Computed values

rhombohedral Cs4KH5 (space group R-3m, No. 166) was studied in PBEsol, where its volume equals 28.8 Å³/atom. tetragonal Cu8Ni4InSn3 (space group I4mm, No. 107) was studied in PET-OMat-S (machine-learned potential), where its volume equals 13.9 Å³/atom. Within PBEsol, monoclinic Li2B2SeS3 (space group C2, No. 5) is found to have a volume of 15.2 Å³/atom. tetragonal YNi4P2 (space group P42/mnm, No. 136) was studied in SevenNet-l3i5 (machine-learned potential), where its volume equals 12.9 Å³/atom. Within r2SCAN, Pb3Cd2S5 (space group C2/m) is found to have a volume of 24.2 Å³/atom. AlGa3Sn4Te4 (space group Pm) was studied in rVV10, where its volume equals 33.7 Å³/atom. D03 Fe3Ge was studied in MS2 (remark: doubtful: the cells may be in different spin or electronic states, so their differences needn't come from the stated change), where its volume equals 11.4 Å³/atom. Experimentally, Fe3Ge (P63/mmc) has a volume of 12.21 Å³/atom (diffraction). tetragonal SrAu2P (space group I-4m2, No. 119) was studied in BEEF-vdW, where its volume equals 24.2 Å³/atom. orthorhombic Ni5AlSeS (space group Cmcm, No. 63) was studied in r2SCAN+rVV10, where its volume equals 13.9 Å³/atom. La2Co2BC3 (space group P1) was studied in r2SCAN, where its volume equals 13.8 Å³/atom. Within PBEsol, orthorhombic Al8N2P4SbAs (space group Fmm2, No. 42) is found to have a volume of 18.4 Å³/atom. Within MACE-MPA-0 (machine-learned potential), tetragonal W3MoCr2 (space group P4/mmm, No. 123) is found to have a volume of 14.5 Å³/atom.